Simulation summary

K2MnCl4Br2 (I4/mmm) (-1.2% uniaxial strain along [001]) was studied in PBEsol, where its average strain perpendicular to the loading direction equals 0.452 %.
Within MACE-MPA-0 (machine-learned potential), Al₄Co₅ (#139) is found to have a cell volume per atom of 11.8 Å³ per atom.
Within r2SCAN+D3(BJ)-ATM, beta-MoB (#63) is found to have a cell volume per atom of 10.2 Å³ per atom. When MoB (I41/amd) is measured, the volume is 10.23 Å³/atom (diffraction).
Within r2SCAN+D3(BJ), α-HgS (at 1 GPa) is found to have a cell volume per atom of 23.2 Å³ per atom. Experimentally, HgS (P3221) at ambient pressure has a volume of 23.55 Å³/atom (diffraction).
Within SevenNet-0+D3(BJ) (machine-learned potential), CdGeCl6 (R-3) is found to have a cell volume per atom of 23.4 Å³ per atom.
Within r2SCAN+rVV10, NiSe₂ (#12) is found to have a near-Fermi-level density of states (DOS, window half-width ≈ 0.2 eV) of 0.530 states/eV per atom.
Zn₄S₂SeTe (#156) was studied in r²SCAN, where its cell volume per atom equals 22.5 Å³ per atom.
Fe₃GaC₂ (#194) was studied in r²SCAN, where its D_calc equals 7.326 g/cc, its mean NN distance equals 2.024 Å, its lattice constant a equals 2.885 Å, its c-axis length equals 16.43 Å and its average first-shell bond length around the Fe site equals 1.970 Å.